formula, symmetry, case, experiment, method, remark, volume [Å³ per atom]
ordered Hf0.25Ti0.75O2, Cmmm, +1.5% uniaxial deformation along [010], -, PBE, -, 11.3
ordered Ga0.75Al0.25N, Cm, +2% (001) biaxial strain, -, PET-OMat-S (machine-learned potential), -, 11.8
PbGe5C2, P3m1, under 0.5 GPa, -, rev-vdW-DF2, -, 18.8
spinel ZnSc2O4, -, -1% (001) biaxial strain, -, PBEsol, -, 11.6
LiAg3Ir2O6, C2/m, -, "volume 12.60 Å³/atom (298 K, diffraction)", MACE-MPA-0 (machine-learned potential), -, 13.1
TiS, R-3m, -, volume 14.86 Å³/atom (diffraction), MACE-MPA-0 (machine-learned potential), doubtful: it relaxed to a cell whose proportions differ from the given one's by over 8%, 14.8
VTa2NbSe8, Pmmm, -, -, PBEsol, -, 22.0
MgAgAs-type LuNiSb, -, +1.2% (111) biaxial strain, unstrained LuNiSb (F-43m): volume 20.04 Å³/atom (diffraction), MACE-MPA-0 (machine-learned potential), -, 20.7
ordered ZnS0.5Se0.5, R3m, -, -, PBEsol, -, 20.8
InSb, P4/mmm, -, InSb (F-43m): volume 34.12 Å³/atom (diffraction), PET-MAD-S 1.6 (machine-learned potential), -, 28.6
CdHgS2, P3m1, -0.75% biaxial strain in the (0001) plane, -, Stillinger-Weber (force field), -, 24.7
Au3Bi3In2Sn, P3m1, -, -, PBE, -, 27.4
RbSbCrO4, R-3, -, -, PBE+U, -, 17.8
TlFeO3, R-3c, -3% (10-10) biaxial strain, unstrained TlFeO3 (Pnma): volume 11.28 Å³/atom (diffraction), PBE, -, 11.0
Ca2BiTaO6, I4/m, under 4 GPa, -, optB88-vdW, -, 13.9
Fe2Ni, I4/mmm, -1.6% (001) biaxial strain, -, PBE, -, 11.2
CoSbS, P2_13, -0.5% uniaxial deformation along [001], unstrained CoSbS (Pmn21): volume 17.15 Å³/atom (diffraction), PBE, -, 16.6
TaNb3S8, P2/m, -1.5% biaxial strain in the (001) plane, -, GFN1-xTB (tight binding), doubtful: this method may have relaxed the cell to another structure than the given one, 16.0
ordered Mo5Ge1.5Si1.5, Fmm2, -1.2% uniaxial deformation along [100], -, PBE, -, 14.8
ordered Hf0.25Ti0.75Si, Pm, +1% uniaxial deformation along [010], -, revPBE, -, 15.9
ordered CdSnSe1.5S0.5, I4/mmm, under 1 GPa, -, PET-OMAD-S (machine-learned potential), -, 23.2
Sr5Sb3O12, P-1, -, -, PBE, -, 14.8
simple cubic Ge, -, -, "Ge (Fd-3m): volume 22.63 Å³/atom (298 K, diffraction)", PBEsol, -, 19.0
Pb2BiTaO6, P4/mmm, -, -, MACE-MPA-0 (machine-learned potential), -, 15.6
PdPtNi2, Pmm2, -, -, SevenNet-0 (machine-learned potential), -, 13.2
cubic SrF2, Fm-3m, -, volume 15.54 Å³/atom (diffraction), MS2, -, 16.3
MnFe2Ni3, P2/m, +1% (001) biaxial strain, -, MACE-MPA-0 (machine-learned potential), -, 11.7
ordered W0.75Mo0.25O3, I4mm, -2% (001) biaxial strain, -, PET-OMAD-S (machine-learned potential), -, 13.7
In5AlP6, Pm, +1% biaxial strain in the (001) plane, -, PET-MAD-S 1.6+D3(BJ) (machine-learned potential), -, 24.8
CoFe, R-3m, -, CoFe (Pm-3m): volume 11.66 Å³/atom (diffraction), SevenNet-0 (machine-learned potential), -, 11.3
Fe2CoNi5, P4/mmm, -, -, PET-OMat-S (machine-learned potential), -, 11.0
CoGa3, P4_2/mnm, -, volume 15.64 Å³/atom (diffraction), PBE, -, 16.0